Simulation summary

Within r2SCAN, the (11-20) facet of Si2CGe (P3m1) (slab thickness = 8.5 Å) is found to have a calculated smallest direct gap of 0.462 eV.
CaCdF4 (Pmmn) was studied in PBE0@PBE, where its calculated smallest direct gap equals 7.027 eV.
Within HSE06@PBE, the (100) facet of IrSbTe (Pca21) (slab thickness = 16.0 Å) is found to have a calculated smallest direct gap of 0.819 eV.
The (11-20) facet of rhombohedral BiAlO3 (R3c) (slab thickness = 10.7 Å) was studied in PBEsol, where its calculated smallest direct gap equals 2.300 eV.
A (11-20)-cut slab of AlBN2 (approximately 7 Å thick, with P on the outermost N sites) was studied in rev-vdW-DF2, where its calculated smallest direct gap equals 1.845 eV.
Experiment gives Ga0.5In0.5As (alloy, F-43m) a band gap of 0.72 eV (polycrystal, 300 K, direct, n = 5e16 to 2.5e18 cm-3, photoconductivity). The (100) surface of InGaAs2 (Pmn21) (16.5 Å film) was studied in HSE06, where its calculated smallest direct gap equals 1.375 eV.
Within HSE06, the (11-20) surface of B2NP (R3m) (10.2 Å film) (remark: doubtful: the step to a band edge, which was taken from another method's bands, may not hold here) is found to have a calculated smallest direct gap of 1.614 eV.
Measurements on GaTe0.5Se0.5 (alloy, monoclinic, C2/m) find a band gap of 1.8 eV (nanostructure, photoluminescence). Within LDA, a nanosheet of ordered GaTe0.5Se0.5 (R3m) (2 layers thick) is found to have a calculated smallest direct gap of 0.959 eV.
A (0001)-cut slab of lithium niobate (approximately 9 Å thick, with Na on the outermost Li sites) was studied in HSE06@PBE, where its calculated smallest direct gap equals 5.692 eV.
Within HSE06@PBE, the (111) facet of cubic lithium sulfide (slab thickness = 13.1 Å) is found to have a calculated smallest direct gap of 4.399 eV.
The (11-20) facet of TlBiSeTe (R3m) (slab thickness = 8.7 Å) was studied in HSE06@PBE, where its calculated smallest direct gap equals 1.538 eV.
A (11-20)-cut slab of K2PtC2 (film thickness ~10 Å, plane indexed on the ordered lattice) was studied in HSE06@PBE, where its calculated smallest direct gap equals 1.513 eV.
Within HSE06@PBE, a sheet of brucite MgH2O2 (P-3m1) (1 layer) is found to have a calculated smallest direct gap of 4.984 eV.
When bulk InSe (hexagonal layered) is measured, the smallest direct gap is 1.4 eV. Within HSE06, a sheet of monoclinic InSe (C2/m) (4 layers) is found to have a calculated smallest direct gap of 2.065 eV.
The (010) facet of LiPbOI (C2/m) (slab thickness = 10.1 Å) was studied in PBE, where its calculated smallest direct gap equals 2.635 eV.
Within PBE, the (11-20) surface of K4ZnP2 (R-3m) (13.9 Å film) is found to have a calculated smallest direct gap of 0.583 eV.
Measurements on LiInSe2 (Pna21) find a band gap of 2.83 eV (298 K). beta-NaFeO2-type lithium indium diselenide was studied in PBEsol+D3, where its calculated smallest direct gap equals 1.489 eV.
ordered W0.5Mo0.5S0.5Se1.5 (Cm) was studied in PBE+D3(BJ), where its calculated smallest direct gap equals 1.256 eV.
Within PBE0, the (11-20) facet of MgInAlO4 (R3m) (slab thickness = 8.3 Å) is found to have a calculated smallest direct gap of 4.012 eV.
The (100) facet of RbO (Immm) (slab thickness = 10.4 Å) was studied in r2SCAN, where its calculated smallest direct gap equals 1.477 eV.
Within AM05, the (11-20) facet of ordered Cd0.4Zn0.6S (R3m) (slab thickness = 5.9 Å) is found to have a calculated smallest direct gap of 2.533 eV.
Within PBE, the (110) facet of CsTlClI (P4mm) (slab thickness = 3.5 Å) is found to have a calculated smallest direct gap of 2.896 eV.
The (11-20) surface of GaAlN2 (P3m1) (7.9 Å film) was studied in HSE06@PBE, where its calculated smallest direct gap equals 3.269 eV.
As measured, W0.5Mo0.5SSe (alloy, P63/mmc) has an optical gap of 1.74 eV (nanostructure, UV-Vis absorbance). A nanosheet of ordered W0.5Mo0.5SSe (Cm) (2 layers thick) was studied in LDA, where its calculated smallest direct gap equals 1.428 eV.
As measured, SiO2 (P42/mnm) has an optical gap of 8.75 eV (single crystal, 290 K, optical absorption threshold). α-cristobalite SiO2 (P41212) was studied in PBE, where its calculated smallest direct gap equals 5.770 eV.
In experiments on bulk Sb2Se3 (orthorhombic, Pnma), the smallest direct gap is 1.17 eV (298 K). A nanosheet of antimony selenide (Pnma) (1 layer thick) was studied in r²SCAN+D4, where its calculated smallest direct gap equals 1.084 eV.
When bulk LiTaO3 (R3c) is measured, the smallest direct gap is 4.9 eV (298 K). Within r2SCAN, the (11-20) facet of ferroelectric lithium tantalate (slab thickness = 7.8 Å) is found to have a calculated smallest direct gap of 3.603 eV.
In experiments on bulk AgCl (Fm-3m), the smallest direct gap is 5.1 eV (roughly, at an unstated temperature, from the absorption edge). Within PBEsol, the (10-10) facet of silver chloride (P63mc) (slab thickness = 10.9 Å) is found to have a calculated smallest direct gap of 1.492 eV.
In experiments on bulk BaCeO3 (Pnma), the optical gap is 3.1 eV (powder, onset of absorption edge, air-annealed, optical transmission). Within r2SCAN, the (001) surface of BaCeO3 (Pnma) (12.4 Å film) is found to have a calculated smallest direct gap of 2.296 eV.
Measurements on bulk ZnS (2H, P63mc) find a band gap of 3.91 eV (2 K, gap at Gamma). Within HSE06@PBE, the (10-10) facet of wurtzite zinc sulfide (P63mc) (slab thickness = 10.0 Å) is found to have a calculated smallest direct gap of 3.352 eV.
The (001) facet of sodium perrhenate (I41/a) (slab thickness = 8.7 Å) was studied in r2SCAN, where its calculated smallest direct gap equals 3.872 eV.
In experiments on bulk AlP (F-43m), the smallest direct gap is 3.62 eV (experimental value from Madelung's handbook). The (110) facet of cubic aluminum phosphide (slab thickness = 5.8 Å) was studied in HSE06, where its calculated smallest direct gap equals 1.231 eV.